First-principles data

| Compound | Space group | Case | experiment | Functional | Remark | Result |
|---|---|---|---|---|---|---|
| PtNi | Pmmn | - | Ni0.5Pt0.5 (alloy, Fm-3m): ordered moment 0.28 μB (for Ni, magnetic diffuse neutron scattering) | r²SCAN | - | mean density of states in a window of roughly ±0.2 eV centred on EF 1.099 states/eV per atom; spin polarization near the Fermi level -72.44 %; largest single-site spin moment (m_max) 0.894 μ_B |
| rutile-type iridium oxide | - | - | - | r²SCAN | - | mean density of states in a window of roughly ±0.2 eV centred on EF 0.478 states/eV per atom |
| ZrHf3CN3 | Pmm2, #25 | -3% biaxial strain in the (001) plane, other dimensions held | - | PBE | - | mean density of states in a window of roughly ±0.2 eV centred on EF 0.264 states/eV per atom; E_strained − E_unstrained 45.57 meV/atom; half-trace of the in-plane stress tensor (compression negative) -21.83 GPa |
| CoSc3C4 | Immm, #71 | +2% biaxial strain in the (001) plane, other dimensions held | - | PBE | doubtful: the k-mesh, or the interpolation on it, may be too coarse | mean density of states in a window of roughly ±0.2 eV centred on EF 0.405 states/eV per atom |
| In2CuGeO6 | P-6m2, #187 | +1.5% biaxial strain in the (11-20) plane | - | LDA | doubtful | mean density of states in a window of roughly ±0.2 eV centred on EF 0.140 states/eV per atom; spin polarization near the Fermi level 8.26 % |
| β-MoGe2 | I4/mmm | +1.2% shear strain between [100] and [001] | - | LDA | - | mean density of states in a window of roughly ±0.2 eV centred on EF 0.258 states/eV per atom; average band velocity magnitude at EF 3.923 10⁵ m/s |
| Ag2Cu3InSn2 | Pm | -1% biaxial strain in the (100) plane | - | r²SCAN | - | mean density of states in a window of roughly ±0.2 eV centred on EF 0.330 states/eV per atom; E_strained − E_unstrained 1.578 meV/atom; half-trace of the in-plane stress tensor (compression negative) -1.021 GPa |
| delta-tantalum nitride | - | - | - | LDA | - | mean density of states in a window of roughly ±0.2 eV centred on EF 0.399 states/eV per atom |
| Sn3Sb2 | Pn-3m, #224 | - | - | r²SCAN | doubtful: the k-mesh, or the interpolation on it, may be too coarse | mean density of states in a window of roughly ±0.2 eV centred on EF 0.328 states/eV per atom |
| AlZnCuRe | P4mm, #99 | at 8 GPa | - | PBE | - | mean density of states in a window of roughly ±0.2 eV centred on EF 0.728 states/eV per atom; average band velocity magnitude at EF 4.274 10⁵ m/s |
| NiRuPd2Ge2 | P-6m2, #187 | at 7.5 GPa | - | PBE | - | mean density of states in a window of roughly ±0.2 eV centred on EF 0.525 states/eV per atom |
| Co6Cd2CN | P4/mmm | - | - | PW91 | - | mean density of states in a window of roughly ±0.2 eV centred on EF 1.026 states/eV per atom; spin polarization near the Fermi level -41.73 %; largest single-site spin moment (m_max) 1.111 μ_B |